{"formula": "Ni₃In₂Ga", "sg": "No. 191", "xc": "r²SCAN", "compression modulus [GPa]": 124}
{"formula": "Lu4Sb3Se", "sg": "Cmmm", "xc": "r²SCAN", "magnetic moment [μ_B/atom]": 0.0}
{"formula": "TlCu₃In₆SiTe₁₃", "sg": "No. 1", "xc": "r2SCAN+rVV10", "a-axis lattice thermal conductivity at 300 K (r2SCAN, phonon BTE) [W/m-K]": 0.38, "κ_lat,b (300 K, BTE, r2SCAN) [W/m-K]": 0.38, "lattice contribution to the c-axis thermal conductivity at 300 K from Boltzmann transport theory at the r2SCAN level [W/m-K]": 0.33, "phonon mean free path at 50% cumulative lattice thermal conductivity at 300 K (BTE, r2SCAN) [nm]": 23.0, "isotope-pure κ_ph at T = 300 K, averaged over directions (BTE, r2SCAN) [W/m-K]": 0.37, "Γ_4ph/Γ_total of heat-carrying phonons at 300 K (r2SCAN, BTE) [%]": 24.0}
{"formula": "Zr₂CI₂", "sg": "No. 164", "xc": "r2SCAN+D4", "ΔE_f [eV/atom]": -1.1}
{"formula": "Na₂CaSiS₄", "sg": "No. 18", "xc": "HSE", "calculated minimum vertical gap between the valence and conduction bands [eV]": 4.02, "ρ [g/cm³]": 2.30, "E_compound − E_competing phases [meV atom⁻¹]": 32}
{"formula": "FeSbSe", "sg": "No. 14", "xc": "r2SCAN+rVV10", "shear modulus μ [GPa]": 97, "Young's modulus (Y) [GPa]": 230}
{"formula": "Sr₃Pd₂S", "sg": "No. 65", "xc": "r²SCAN", "magnetic moment [μ_B/atom]": 0.0}
{"formula": "Zn4Te3Se", "sg": "P-43m", "xc": "HSE", "calculated E_gap [eV]": 2.1}
{"formula": "Sc₃Ga₂Al₆Ge", "sg": "No. 12", "xc": "r²SCAN", "electrical resistivity at 300 K [μΩ·cm]": 14}
{"formula": "Zn₁₉Ta₁₄Te₁₈S₄", "sg": "No. 115", "case": "wavelength: 555, thickness: 200", "xc": "r2SCAN, for the best-conducting or the mean polarisation", "remark": "above a zero of ε1 at 0.58 eV that is too damped to count", "energy of the first plasmon for the polarisation of highest conductivity or averaged over polarisations [eV]": 17.05}
{"formula": "Lu₂SnC", "sg": "No. 166", "case": "spin-orbit: if heavy", "xc": "Ziman's formula (on r2SCAN's electron-phonon coupling, with PBEsol's spin-orbit correction)", "(1/ρ)(dρ/dT) of the phonon-limited resistivity at 300 K in r2SCAN with any SOC correction [% per K]": 0.341}
{"formula": "Cs2PtSe16", "sg": "P-4b2", "case": "temperature: 300", "xc": "Boltzmann equation in PET-MAD, on a structure that the potential relaxed and DFT didn't", "mean ratio of phonon linewidth to phonon frequency at 300 K from the Boltzmann equation with MLIP force constants [%]": 9.09}
{"formula": "GeSbSe", "sg": "No. 12", "xc": "rev-vdW-DF2", "atomic volume [Å^3/atom]": 28}
{"formula": "W₂MoS₆", "sg": "No. 156", "xc": "r2SCAN+rVV10", "ρ [g/cm³]": 6.69, "E_compound − E_competing phases [meV atom⁻¹]": 1, "cohesive energy (E_coh) [eV/atom]": 5.52}
{"formula": "InGa4N5", "sg": "I-4", "case": "temperature: 300", "xc": "Boltzmann equation in PET-MAD, on a structure that the potential relaxed and DFT didn't", "off-diagonal fraction κ_OD/κ_L at 300 K (phonon Boltzmann transport, MLFF) [%]": 0.00, "four-phonon scattering fraction for heat-carrying phonons at 300 K (BTE, MLIP) [%]": 4.0, "Λ_50 at 300 K (phonon BTE, MLIP) [nm]": 259.7, "phonon thermal conductivity along a at 300 K from the BTE with MLIP force constants [W/m-K]": 75.53, "MLIP-BTE κ_l ∥ b at 300 K [W/m-K]": 75.53, "lattice thermal conductivity κ_L in the c direction at 300 K from the phonon BTE with a machine learning interatomic potential [W/m-K]": 72.68, "observed": "InGa4N5 (alloy, P63mc): thermal conductivity 4.7 W/(m K) (film, doped, 125 nm, along c, 295 K, time-domain thermoreflectance)"}
{"formula": "AgBi5S8", "sg": "C2/m", "case": "temperature: 600, bands: hse06, carriers: holes, doping: 19", "xc": "strained cells' levels (r2SCAN, without spin-orbit coupling)", "hole deformation potential Ξ_h [eV]": 2.2}
{"formula": "TlIn2S4", "sg": "I-4", "xc": "r²SCAN", "ρ [g/cm³]": 4.66, "E_compound − E_competing phases [meV atom⁻¹]": 129, "cohesive energy (E_coh) [eV/atom]": 3.22, "DOS(E_F) [per eV per atom]": 0.49}
{"formula": "Li₈Mg₃CdSi₄Te₁₆", "sg": "No. 81", "xc": "r²SCAN", "atomic volume [Å^3/atom]": 31}
{"formula": "KTlIn₂TeSe₃", "sg": "No. 4", "xc": "r2SCAN+rVV10", "atomic volume [Å^3/atom]": 29}
{"formula": "GaAlF₆", "sg": "No. 148", "xc": "r²SCAN", "optical dielectric constant": 2.07, "lowest zone-centre optical mode frequency [1/cm]": 138, "highest zone-centre vibrational frequency including the LO shift [1/cm]": 750}
{"formula": "MgNiO₂", "sg": "No. 123", "case": "temperature: 300", "xc": "r2SCAN+U", "four-phonon contribution to the total scattering rate of heat-carrying phonons at 300 K (BTE, r2SCAN+U) [%]": 7.0, "phonon mean free path at 50% cumulative lattice thermal conductivity at 300 K (BTE, r2SCAN+U) [nm]": 293.6}
{"formula": "WRe2Te4", "sg": "P-1", "case": "temperature: 300", "xc": "r2SCAN+rVV10", "lattice contribution to the c-axis thermal conductivity at 300 K from Boltzmann transport theory at the r2SCAN level [W/m-K]": 6.36}
{"formula": "FeCoGe2", "sg": "P21", "case": "(110) surface", "xc": "r²SCAN", "E_surf [J m-2]": 1.2}
{"formula": "calcium titanate (CaTiO₃)", "sg": "No. 167", "case": "wavelength: 193", "xc": "HSE", "HSE06 refractive index at 193 nm": 2.18, "birefringence at 193 nm from the HSE06 band structure": 0.137}
{"formula": "Na2TlW2Mo2O12", "sg": "Cm", "xc": "r²SCAN", "remark": "the magnetic order is undecided", "magnetic moment [μ_B/atom]": 0.2}
{"formula": "Ba₆SrBi₃F₈", "sg": "No. 55", "xc": "r2SCAN+rVV10", "atomic volume [Å^3/atom]": 26}
{"formula": "bismuth triborate (BiB₃O₆)", "sg": "No. 29", "xc": "r²SCAN", "magnetic moment [μ_B/atom]": 0.0}
{"formula": "Ba₄PtBi₂", "sg": "No. 122", "case": "temperature: 600, bands: hse06, carriers: electrons, doping: 19", "xc": "AMSET without the carriers' screening of phonons (r2SCAN's bands fitted to HSE06's, with spin-orbit coupling)", "S (AMSET, n_e = 10¹⁹ cm⁻³, T = 600 K) [μV/K]": -380, "maximum n-type power factor at 600 K (AMSET) [μW/(cm K²)]": 9.1, "maximum n-type power factor along the best axis at 600 K (AMSET) [μW/(cm K²)]": 24.5, "n-type power factor anisotropy at 600 K (AMSET, best-axis peak over worst-axis value at the same doping)": 17.3, "maximum n-type thermoelectric figure of merit at 600 K for an assumed κ_L": 0.43}
{"formula": "Li₂VO₂Cl", "sg": "No. 12", "case": "temperature: 300, mass of: Cl, mass: 19.0", "xc": "Boltzmann equation in r2SCAN+U, with Cl's mass set to 19", "remark": "without scattering by spins", "b-axis κ_L at 300 K (r2SCAN+U, phonon BTE, one element's mass altered) [W/m-K]": 4.79, "κ_ph ∥ c (300 K, phonon BTE, r2SCAN+U, mass of one atomic species changed) [W/m-K]": 2.65}
{"formula": "potassium lanthanum tungstate (KLaW₂O₈)", "sg": "No. 82", "xc": "r²SCAN", "magnetic moment [μ_B/atom]": 0.0}
{"formula": "Ga₂AlN₃", "sg": "No. 36", "xc": "Boltzmann equation in r2SCAN", "proportion of κ_L due to wave-like phonon tunnelling at 300 K (Boltzmann equation, r2SCAN) [%]": 0.10, "lattice thermal conductivity anisotropy ratio κ_max/κ_min at 300 K (BTE, r2SCAN)": 1.09, "κ_lat along the lowest-conductivity axis (T = 300 K, BTE, r²SCAN) [W/m-K]": 113.69, "average phonon broadening relative to mode frequency at 300 K from the BTE with the r2SCAN functional [%]": 0.32, "isotropic average of the lattice thermal conductivity at 300 K at the r2SCAN level [W/m-K]": 119.6}
{"formula": "AlC₂P", "sg": "No. 115", "case": "temperature: 300, grain: 20", "xc": "r²SCAN", "lattice contribution to the c-axis thermal conductivity at 300 K from Boltzmann transport theory at the r2SCAN level [W/m-K]": 241.96}